Computed values

When TaNb3P4 [Pmm2, no. 25] is calculated with PET-MAD-S 1.6 (machine-learned potential), the bulk modulus is 166 GPa.
When γ-indium monoselenide [R3m, no. 160] is calculated with LDA, the volume is 28.2 Å³/atom.
When lanthanum yttrium oxide (LaYO3) [P-3m1, no. 164] is calculated with HSEsol, the theoretical band gap is 5.42 eV.
When Ga2TeSe [P-6m2, no. 187] is calculated with rVV10 (remark: without LO-TO splitting), the highest zone-center phonon is 275 cm-1.
We ran r2SCAN on ZnCdAl4O8 [F-43m, no. 216] and found that its theoretical band gap is 3.92 eV.
We ran SCAN on Mn2CrCo [Pmm2] and found that its theoretical band gap is 0.00 eV.
When Fe2Co3Ni3 [P-4m2, no. 115] is calculated with MACE-MPA-0 (machine-learned potential), the elastic constant C44 is 129.3 GPa.
We ran PET-OMat-S (machine-learned potential) on La2ScYO6 [P4/mmm, no. 123] and found that its lowest optical phonon at the zone centre (negative if imaginary) is -254.0 cm⁻¹.
When Hf2PtGa [Pmmm] is calculated with PBEsol, the formation energy is -0.70 eV/atom.
When NaCrWS4 [P2/m, no. 10] is calculated with PBE, the mean distance from the Na site to its 2 nearest neighbours is 2.850 Å.
We ran LDA on zinc germanium nitride (ZnGeN2) [P-6m2, no. 187] and found that its density of states within about 0.2 eV of the Fermi level is 0.337 states/eV per atom.
We ran GW (G0W0@PBEsol) on GaBP2 [P3m1, no. 156] (+1% equibiaxial strain in (0001)) and found that its theoretical smallest direct gap is 1.639 eV.
We ran LDA+U on monoclinic nickel tungstate (uniaxial strain ∥ [100]: +3%) (remark: not the ground state) and found that its magnetic moment is 0.33 μB/atom.
We ran PET-OMat-S (machine-learned potential) on K4CdAs2 [R-3m, no. 166] and found that its volume is 39.6 Å³/atom. Experiment gives it a volume of 38.42 Å³/atom (diffraction).
We ran PET-OMAD-S (machine-learned potential) on Ti2MoIr [Fm-3m] (on the lattice of Ti2MoAl) (remark: without LO-TO splitting) and found that its highest zone-center phonon is 241 cm-1.
When AuCuSn2 [Pnnm] (-1% uniaxial strain along [001]) is calculated with PBE, the volume is 21.6 Å³/atom.